Calculated properties

crystal; space group; functional; result; experimental value
CrNb3S6; P6322; r2SCAN + SOC; "magnetic anisotropy constant K -0.13 MJ/m³; MCA energy -0.15 meV per magnetic atom; spin contribution to the magnetization 0.20 T"; saturation moment per atom 0.32 μB (hexagonal Nb3CoS6 type, single crystal, 2 K, SQUID magnetometry)
MgAu5Bi; P4/mmm; r2SCAN meta-GGA; "mean Bader basin volume V_Bader of Mg 5.5 Å^3; mean Bader basin volume V_Bader of Au 22.0 Å^3; mean Bader basin volume V_Bader of Bi 26.8 Å^3"; -